formula & symmetry & method & remark & result & measured \\
\hline
Na2NbF6 & P-31m & HSE06 & - & calculated minimum direct energy gap 2.38 eV & - \\
hexagonal boron nitride & - & HSE06+D3 & - & calculated minimum direct energy gap 5.01 eV; density 2.30 g cm⁻³; E_compound − E_competing phases 32 meV/atom & density = 2.27 g/cm³ (hexagonal, ceramic, sintered); BN (hexagonal (layered), P63/mmc): smallest direct gap = 6.42 eV (film, 300 K, photocurrent excitation spectroscopy) \\
HoWO4Cl & C2/m & HSE06 & 4f levels left out & calculated minimum direct energy gap 4.84 eV; calculated band gap including spin-orbit coupling 4.42 eV & - \\
MgZn2O3 & P31m & HSE06 & - & calculated minimum direct energy gap 3.26 eV; density 4.72 g cm⁻³; E_compound − E_competing phases 26 meV/atom & MgZn2O3 (alloy, P63mc): band gap = 3.99 eV (film, optical transmission) \\
InSbO4 & P21/c & HSE06 & - & calculated minimum direct energy gap 2.81 eV; calculated band gap including spin-orbit coupling 2.81 eV & - \\
Y2Zr5O13 & P1 & r2SCAN & - & calculated minimum direct energy gap 4.48 eV & - \\
CuMg2AlTe4 & Pc & HSE06 & - & calculated minimum direct energy gap 2.60 eV; calculated band gap including spin-orbit coupling 2.38 eV & - \\
Sc2Ga4O9 & C2/m & HSE06 & - & calculated minimum direct energy gap 4.74 eV; calculated band gap including spin-orbit coupling 4.74 eV; density 5.00 g cm⁻³; E_compound − E_competing phases 5 meV/atom & - \\
Rb3BiS3 & P213 & HSE06 & - & calculated minimum direct energy gap 3.42 eV; calculated band gap including spin-orbit coupling 3.11 eV & - \\
Be3SeS2 & Pmc21 & HSE06 & - & calculated minimum direct energy gap 4.05 eV; calculated band gap including spin-orbit coupling 3.78 eV; density 3.10 g cm⁻³; E_compound − E_competing phases 23 meV/atom & - \\
Pt4Br7F9 & P1 & HSE06 & - & calculated minimum direct energy gap 2.70 eV; calculated band gap including spin-orbit coupling 2.55 eV & - \\
Cs2AgYBr6 & I4/m & HSE06 & - & calculated minimum direct energy gap 5.08 eV & - \\